Calculated properties

Compound & Symmetry & Case & experiment & Method & Remark & Result \\
\hline
YHf2ZrN5 & #63 & - & - & DD-r2SCANH with spin-orbit coupling & - & excess of the least direct gap over the band gap by DD-r2SCANH 0.28 eV \\
Co2AlTe & #139 & - & - & r2SCAN meta-GGA & - & shear modulus 31 GPa; Young's modulus 77 GPa \\
Ca4GeSeS4 & #11 & - & - & r2SCAN+rVV10 & - & density 3.20 g/cm³; energy above competing phases 30 meV/atom; cohesive energy 4.80 eV/atom \\
Ba2ZnGaPO3 & #129 & - & - & HSE06+D3 & - & computed least direct gap 1.32 eV; density 6.24 g/cm³ \\
Hf2Sb & #194 & - & - & r2SCAN meta-GGA & - & volume 21.4 Å³/atom \\
CrVO4 & Imma & - & CrVO4 (CrVO4 type, Cmcm): ordered moment = 2.1 μB (for Cr, neutron diffraction) & r2SCAN+U & - & largest atomic moment 2.37 μB; magnetisation 0.00 T; lead of parallel spins over the best other order -4 meV per magnetic atom \\
Al4Cr3Te10 & #160 & (0001) surface & - & r2SCAN+rVV10 & - & work function 3.93 eV \\
Cs3Li2GeAs3 & #12 & - & - & G₀W₀@r2SCAN & - & computed band gap by G0W0 1.84 eV \\
β-TiBr3 & P63/mcm & - & TiBr3 (R-3): volume = 28.21 Å³/atom (diffraction) & r2SCAN+rVV10 & - & volume 28.2 Å³/atom \\
GeS2 & I-43m & - & GeS2 (amorphous): bulk modulus = 13.5 GPa & r2SCAN+rVV10 & - & bulk modulus 20 GPa \\
KSr2ThCu3Zn & #156 & - & - & r2SCAN+rVV10 & - & density 4.63 g/cm³; energy above competing phases 41 meV/atom; cohesive energy 3.25 eV/atom; states at Fermi level 0.75 per eV per atom \\
HfSb2 (hafnium diantimonide) & #12 & (001) surface & - & r2SCAN meta-GGA & - & surface energy 0.26 J/m2 \\
LiHgSi3B3O12 & #2 & (001) surface, on: cation & - & r2SCAN meta-GGA & - & adsorption energy of NH3 on a metal or metalloid ion -1.40 eV \\
PbTe (lead monotelluride) & #194 & - & - & a fit to the RPA's screening (on r2SCAN's bands) & - & inverse range of the screening 1.05 Å⁻¹ \\
La2ZnO2 & #139 & - & - & r2SCAN meta-GGA & - & shear modulus 22 GPa; Young's modulus 58 GPa \\
CuGaBPO6 & #9 & - & - & HSE06 hybrid DFT & - & computed least direct gap 3.71 eV; computed band gap with spin-orbit coupling 3.71 eV; density 3.00 g/cm³; energy above competing phases 69 meV/atom \\
LaMg8 & #139 & (211) surface & - & r2SCAN meta-GGA & - & surface energy 0.82 J/m2 \\
Rb2GdScO4 & #162 & - & - & an estimate of Ce³⁺'s light (r2SCAN+U ΔSCF and a learned potential's force constants) & - & estimated Stokes shift of Ce³⁺ 0.28 eV; estimated width of each of Ce³⁺'s two emission bands at 300 K 232 meV \\
Fe4GaAl6 & #107 & - & - & r2SCAN meta-GGA & - & net magnetic moment 0.00 μB/atom \\
Ti4V2Ga2Ge4C3 & #15 & (001) surface & - & GGA-PBEsol & - & work function 4.86 eV \\
Ta5Ag & Cmmm & - & - & r2SCAN meta-GGA & - & bulk modulus 196 GPa \\
PtRuP8F24 & #5 & (11-2) surface & - & r2SCAN+rVV10 & perhaps lowered by a distortion & surface energy 0.10 J/m2 \\
Ag2Ta6N5 & #164 & - & - & DFT-LDA & - & shear modulus 104 GPa; Young's modulus 277 GPa \\
ZrTa2C & #65 & (021) surface & - & r2SCAN meta-GGA & - & surface energy 2.60 J/m2 \\